We ran GLLB-SC on delafossite AgInO2 (R-3m) (+2.4% biaxial strain in the (0001) plane) and found that its conduction-band effective mass is 0.34 mₑ.

We ran PBE on Bi2O2Se (I4/mmm) (+2.25% biaxial strain in the (001) plane, other dimensions held) (remark: doubtful: the gap is so narrow that the bands may be inverted) and found that its conduction-band effective mass is 0.15 mₑ. In the lab, unstrained Bi2O2Se (I4/mmm) shows an electron mass of 0.37 m_e (along c).

We ran PBE+D3(BJ) on CuAu-ordered AlGaN2 and found that its conduction-band effective mass is 0.25 mₑ.

We ran revPBE+D3(BJ) on α-AlH3 (at a pressure of 15 GPa) and found that its conduction-band effective mass is 0.34 mₑ.

We ran PBEsol on ZnTe (F-43m) (at 1.5 GPa) and found that its conduction-band effective mass is 0.09 mₑ. In the lab, ZnTe (F-43m) at ambient pressure shows an electron mass of 0.124 m_e (conduction band edge).

When rock-salt SrS (Fm-3m) (+1.5% biaxial strain in the (001) plane, other dimensions held) is calculated with r2SCAN (remark: doubtful), the conduction-band effective mass is 0.43 mₑ.

We ran r2SCAN on ringwoodite (Mg2SiO4) and found that its conduction-band effective mass is 0.40 mₑ.

When Al2GaPSb2 (Cm) is calculated with LDA, the conduction-band effective mass is 0.23 mₑ.

When zinc-blende BP (F-43m) is calculated with PBEsol+D3(BJ), the conduction-band effective mass is 0.31 mₑ. In experiments on it, the electron mass is 0.67 m_e (zincblende, 300 K).

When zinc-blende SiGe (F-43m) (-1.5% biaxial strain in the (001) plane) is calculated with WC (remark: doubtful: the gap is so narrow that the bands may be inverted), the conduction-band effective mass is 0.27 mₑ.

We ran PBEsol on InScN2 (R-3m) and found that its conduction-band effective mass is 0.69 mₑ.

When zinc-blende InP (at a pressure of 4 GPa) is calculated with r2SCAN, the conduction-band effective mass is 0.09 mₑ. As measured, InP (cubic, F-43m) at ambient pressure has an electron mass of 0.08 m_e.

We ran BLYP on cubic BAs (F-43m) (+1.6% (111) biaxial strain, out-of-plane dimension fixed) and found that its conduction-band effective mass is 0.32 mₑ.

When GaB2P3 (I-4m2) is calculated with PBE, the conduction-band effective mass is 0.33 mₑ.

We ran PW91 on 3C-SiC (F-43m) (at a pressure of 20 GPa) and found that its conduction-band effective mass is 0.28 mₑ. Measurements on SiC (3C, F-43m) at ambient pressure find an electron mass of 0.32 m_e (conductivity).

We ran PW91 on TiSiC2 (R3m) and found that its conduction-band effective mass is 0.80 mₑ.

We ran PBE on antifluorite Li2Se (Fm-3m) (at 1.5 GPa) and found that its conduction-band effective mass is 0.37 mₑ.

We ran mBJ on MgGeO2 (R-3m) and found that its conduction-band effective mass is 0.59 mₑ.

When CdCS3 (R-3c) is calculated with LDA, the conduction-band effective mass is 0.48 mₑ.

We ran TASK on double perovskite YNaCs2Br6 (remark: doubtful) and found that its conduction-band effective mass is 1.77 mₑ.

We ran PBE+U on layered rock-salt InNaO2 (lattice fixed to that of CuInO2) and found that its conduction-band effective mass is 0.24 mₑ.

We ran PBEsol on scheelite-type MoBaO4 (I41/a) (at a pressure of 3 GPa) and found that its conduction-band effective mass is 2.52 mₑ.

We ran optB88-vdW on rock-salt CaSe (Fm-3m) (uniaxially strained by +0.75% along [001]) (remark: doubtful) and found that its conduction-band effective mass is 0.39 mₑ.

We ran revPBE+D3(BJ) on zinc-blende ZnS (-0.8% (001) biaxial strain) and found that its conduction-band effective mass is 0.18 mₑ. Measurements on unstrained ZnS (zincblende, F-43m) find an electron mass of 0.34 m_e (average mass at zone centre).

When B1 PbSe is calculated with PBE, the conduction-band effective mass is 0.13 mₑ. Experimentally, it has an electron mass of 0.07 m_e (300 K).

When Ca2AsI (R-3m) is calculated with PBEsol (remark: doubtful), the conduction-band effective mass is 0.41 mₑ.

We ran r2SCAN on TiPbO3 (P4mm) (at a pressure of 4 GPa) (remark: doubtful) and found that its conduction-band effective mass is 0.78 mₑ.

We ran LDA+SOC on InBPSb (R3m) (+3% (0001) biaxial strain, out-of-plane dimension fixed) (remark: doubtful: the gap is so narrow that the bands may be inverted) and found that its conduction-band effective mass is 0.18 mₑ.

We ran PBE on cubic BaSnO3 (Pm-3m) (at 20 GPa) and found that its conduction-band effective mass is 0.22 mₑ. When BaSnO3 (cubic perovskite, Pm-3m) is measured, the electron mass is 0.36 m_e (film, 7.6e+20 carriers per cm³, heavily n-type doped, nonparabolic band).

When zinc-blende GaP (F-43m) (+1.5% biaxial strain in the (001) plane) is calculated with rSCAN (remark: doubtful: the k-points may have missed a band edge, or a crossing of bands), the conduction-band effective mass is 0.31 mₑ. In experiments on unstrained GaP (zincblende, F-43m), the electron mass is 0.35 m_e.

When CaMg2As2 (P-3m1) is calculated with PBE, the conduction-band effective mass is 0.37 mₑ.

When Al3P2As (I-4m2) is calculated with r2SCAN (remark: doubtful), the conduction-band effective mass is 0.33 mₑ.